Computed values

schafarzikite-type zinc antimonite; HSE06 hybrid DFT; theoretical energy band gap 3.70 eV
AlTi$_{2}$O$_{5}$ (space group No. 63); r2SCANh; theoretical energy band gap 0.95 eV
MgHfF6 (space group Fm-3m); HSE06 hybrid DFT; theoretical energy band gap 9.73 eV
Ag$_{2}$CdSiS$_{4}$ (space group No. 7); r2SCAN meta-GGA; theoretical energy band gap 1.86 eV [experiment: Ag2CdSiS4 (Pmn21): band gap 2.56 eV (powder, diffuse reflectance)]
SrGeTeO$_{6}$ (space group No. 149); HSE06 hybrid DFT; theoretical energy band gap 5.25 eV
benitoite-type BaSnSi3O9; HSE06 hybrid DFT; theoretical energy band gap 5.80 eV
behierite (tantalum borate); an optimally tuned hybrid with spin-orbit coupling; theoretical energy band gap 5.93 eV
Ag$_{2}$HgSiTe$_{4}$ (space group No. 121); HSEsol; theoretical energy band gap 0.67 eV
SnTe$_{5}$ (space group No. 10); HSE06 hybrid DFT; theoretical energy band gap 0.00 eV
olivine-type Mg$_{2}$SiS$_{4}$; r2SCAN meta-GGA; theoretical energy band gap 3.46 eV
yavapaiite-type BaTi(PO$_{4}$)$_{2}$; an optimally tuned hybrid with spin-orbit coupling; theoretical energy band gap 6.01 eV [experiment: BaTi(PO4)2 (phase not stated): band gap 3.8 eV (298 K)]
LaPaSe$_{4}$ (space group No. 166); r2SCANh; theoretical energy band gap 2.15 eV
half-Heusler LuPdSb; HSE06 hybrid DFT; theoretical energy band gap 0.38 eV
RbTbTe2 (space group R-3m); HSE06 hybrid DFT (remark: 4f levels left out); theoretical energy band gap 1.99 eV
AgMg$_{2}$AlSe$_{4}$ (space group No. 121); HSE06 hybrid DFT; theoretical energy band gap 2.84 eV
Mg$_{2}$OS (space group No. 59); HSE06 hybrid DFT; theoretical energy band gap 4.37 eV
Li$_{2}$CaGeO$_{4}$ (lithium calcium germanate) (space group No. 121); HSE06 hybrid DFT; theoretical energy band gap 6.17 eV
ZnIn$_{2}$GeP$_{4}$ (space group No. 121); evGW0; theoretical energy band gap 1.85 eV
Zn$_{2}$ScSbO$_{6}$ (space group No. 146); HSE06 hybrid DFT; theoretical energy band gap 4.56 eV
stannite Cu2ZnSiTe4 (space group I-42m); HSE06 hybrid DFT; theoretical energy band gap 1.04 eV [experiment: band gap 1.47 eV (tetragonal)]
GaAl2Te3 (space group C2/m); HSE06 hybrid DFT; theoretical energy band gap 2.05 eV
CaGa$_{2}$O$_{4}$ (calcium gallate) (space group No. 4); HSE06 hybrid DFT; theoretical energy band gap 4.76 eV
La$_{3}$ScO$_{6}$ (space group No. 206); HSE06 hybrid DFT; theoretical energy band gap 3.97 eV
Ba$_{4}$ZnO (space group No. 63); r2SCAN meta-GGA; theoretical energy band gap 0.00 eV
Sc$_{4}$AsSe$_{3}$ (space group No. 139); r2SCAN meta-GGA; theoretical energy band gap 0.00 eV
pyrochlore Y2Ti2O7 (space group Fd-3m); HSE06 hybrid DFT; theoretical energy band gap 4.52 eV
Bi$_{3}$RuO$_{7}$ (space group No. 20); HSE06 hybrid DFT; theoretical energy band gap 1.07 eV
LiErCl$_{4}$ (space group No. 13); r2SCAN+rVV10 (remark: 4f levels left out); theoretical energy band gap 5.14 eV
Ba$_{2}$W$_{2}$N$_{5}$ (space group No. 12); HSE06 hybrid DFT; theoretical energy band gap 0.78 eV
BiRe$_{2}$O$_{6}$ (space group No. 15); r2SCAN meta-GGA; theoretical energy band gap 0.00 eV
MgSb$_{2}$ (space group No. 98); HSE06 hybrid DFT; theoretical energy band gap 1.40 eV
KNdTe2 (space group R-3m); r2SCAN+rVV10 (remark: 4f levels left out); theoretical energy band gap 1.50 eV